Computed values

orthorhombic Cs2 Mn1 O4 Rb1 (space group Imm2, orthorhombic) by r²SCAN+U -> linear pressure coefficient of Eg 8.1 meV/GPa, calculated derivative of the band gap with respect to ln V -0.20 eV, calculated aV (lowest direct gap) -0.05 eV, d ln M/d ln V 0.07, bulk modulus B 24.7 GPa
tetragonal Si3 Zr5 (space group I4/mcm, tetragonal) by DFT (r2SCAN) -> volume 19 Å³/atom; vs measured: Si3 Zr5 (P63/mcm): volume = 18.71 Å³/atom (diffraction)
triclinic F2 N2 O4 Xe1 (space group P1̄, triclinic) by r²SCAN+rVV10 -> linear pressure coefficient of Eg -121 meV/GPa, calculated derivative of the band gap with respect to ln V 1.69 eV, calculated aV (lowest direct gap) 0.65 eV, bulk modulus B 13.9 GPa
rhombohedral Au1 Pd2 Sc4 Zn1 (space group R3̄m, rhombohedral) by DFT (r2SCAN) -> wavelength at the reflectance minimum 460 nm, minimum reflectance of the dip 25 %
NaLiS (space group P4/nmm) by DFT (r2SCAN) -> EFG asymmetry parameter η at the S site 0.00, magnitude of the S quadrupole coupling constant 1.42 MHz, highest pure quadrupole resonance frequency of sulfur 0.711 MHz
triclinic Br4 Cu1 K1 Na1 (space group P1̄, triclinic) by hybrid DFT (HSE06) -> largest absolute integrated magnetization in any Cu atomic sphere 0.56 μB, largest absolute integrated magnetization in any Br atomic sphere 0.11 μB
C4H8Cl2CoO2 (space group C2/c) by r²SCAN+rVV10 -> ratio of bulk modulus to shear modulus 1.86, P-wave velocity VP 4.02 km s⁻¹, shear sound velocity 2.25 km s⁻¹, average sound speed v_avg 2.51 km s⁻¹, Debye temp. 344 K, minimal lattice thermal conductivity (k_min) 1.0 W/mK
monoclinic C₂₄H₁₄N₂ (space group P2₁, monoclinic) by hybrid DFT (HSE06) -> calculated Eg^dir 3.06 eV, calculated band gap with SOC 2.96 eV
monoclinic Ce1 Mn1 Na2 Se4 (space group P2/m, monoclinic) by DFT (r2SCAN) -> electron occupation of the 5d subshell per cerium atom 2.1, electron occupation of the 4f subshell per cerium atom 1.0, occupied Ce 4f band center relative to the valence band maximum -1.24 eV, electron occupation of the 3d subshell per manganese atom 5.3, occupied Mn 3d band center relative to the valence band maximum -2.90 eV, electron occupation of the 4p subshell per selenium atom 4.8
monoclinic Ni1 P6 Ru1 (space group C2/m, monoclinic) by DFT (r2SCAN) -> Im ε_inter at ħω = 0.5 eV 9.0, Im ε_inter at ħω = 0.75 eV 5.6, Im ε_inter at ħω = 1 eV 5.2, Im ε_inter at ħω = 1.25 eV 6.7, Im ε_inter at ħω = 1.5 eV 8.7, Im ε_inter at ħω = 2 eV 15
La6Sb2TeS3 (space group C2/m) by r²SCAN+rVV10 -> average partial charge on lanthanum by Bader partitioning 1.56 e, average partial charge on antimony by Bader partitioning -1.65 e, average partial charge on tellurium by Bader partitioning -1.37 e, average partial charge on sulfur by Bader partitioning -1.56 e
orthorhombic La1 S3 Y1 (space group Pnma, orthorhombic) by DFT (r2SCAN) -> linear pressure coefficient of Eg -27.2 meV/GPa, calculated derivative of the band gap with respect to ln V 2.15 eV, calculated aV (lowest direct gap) 2.19 eV, bulk modulus B 79.0 GPa
PdPtF6 (space group P21/c) by DFT (r2SCAN) -> average spin moment ms per Pd site including the moments it induces 2 μB
monoclinic Bi1 Ga4 Zn1 (space group C2/m, monoclinic) by DFT (r2SCAN) -> Zn 3d partial density of states at the Fermi level per eV per Zn atom 0.009, Ga 4s partial density of states at the Fermi level per eV per Ga atom 0.039, Ga 4p partial density of states at the Fermi level per eV per Ga atom 0.18, Bi 6s partial density of states at the Fermi level per eV per Bi atom 0.017, Bi 6p partial density of states at the Fermi level per eV per Bi atom 0.24
tetragonal As2 Bi1 Zr5 (space group I4/mcm, tetragonal) by DFT (r2SCAN) -> Fermi-level density of states g(EF) in the presence of SOC 0.50 per eV per atom
monoclinic F8 K2 Na1 Pb1 (space group P2/m, monoclinic) by DFT (r2SCAN) -> magnitude of the Na quadrupole coupling constant 3.17 MHz, highest pure quadrupole resonance frequency of sodium 1.73 MHz, EFG tensor eigenvalue Vzz for Pb 26.8 ×10²¹ V/m², EFG asymmetry parameter η at the Pb site 0.08
orthorhombic Bi1 Co1 La4 Sb1 (space group Cmcm, orthorhombic) by r²SCAN+rVV10 -> abs. cross section per particle volume (small sphere in water, 400–700 nm) 13 μm²/μm³, abs. cross section per particle volume (small sphere in water, 700–1350 nm) 7.2 μm²/μm³
monoclinic Fr2 H5 Rb3 (space group C2/m, monoclinic) by r²SCAN+rVV10 -> formation energy from the elements -0.2 eV atom⁻¹
monoclinic Dy1 S6 Sm2 Tl3 (space group C2/m, monoclinic) by hybrid DFT (HSE06) (remark: 4f levels left out) -> calculated Eg^dir 2.65 eV, calculated band gap with SOC 2.21 eV, calculated minimum vertical band gap in the presence of SOC 2.46 eV
BaLa2CdO5 (space group I4/mcm) by DFT (r2SCAN) -> Cd–O nearest-neighbor distance 2.14 Å, La–O nearest-neighbor distance 2.29 Å, Ba–O nearest-neighbor distance 3.03 Å
orthorhombic Ba1 Rh5 Si3 (space group Cmcm, orthorhombic) by DFT (r2SCAN) -> EFG tensor eigenvalue Vzz for Ba 5.21 ×10²¹ V/m², EFG asymmetry parameter η at the Ba site 0.65, magnitude of the Ba quadrupole coupling constant 29.7 MHz, highest pure quadrupole resonance frequency of barium 15.9 MHz
monoclinic Ge2 La3 Si4 (space group C2/m, monoclinic) by DFT (r2SCAN) -> La 5d partial density of states at the Fermi level per eV per La atom 0.54, La 4f partial density of states at the Fermi level per eV per La atom 0.18, Ge 4s partial density of states at the Fermi level per eV per Ge atom 0.084, Ge 4p partial density of states at the Fermi level per eV per Ge atom 0.30, Si 3p partial density of states at the Fermi level per eV per Si atom 0.31
orthorhombic F1 H6 N1 O2 (space group Pnma, orthorhombic) by r²SCAN+rVV10 -> EFG tensor eigenvalue Vzz for N -0.55 ×10²¹ V/m², EFG asymmetry parameter η at the N site 0.72, magnitude of the N quadrupole coupling constant 0.273 MHz, highest pure quadrupole resonance frequency of nitrogen 0.254 MHz, EFG tensor eigenvalue Vzz for O 28.3 ×10²¹ V/m², EFG asymmetry parameter η at the O site 0.69
tetragonal In4 Mg1 Sn4 (space group I4/mmm, tetragonal) by DFT (r2SCAN) -> Im ε_inter at ħω = 0.5 eV 246, Im ε_inter at ħω = 0.75 eV 126, Im ε_inter at ħω = 1 eV 80, Im ε_inter at ħω = 1.25 eV 54, Im ε_inter at ħω = 1.5 eV 36, Im ε_inter at ħω = 2 eV 23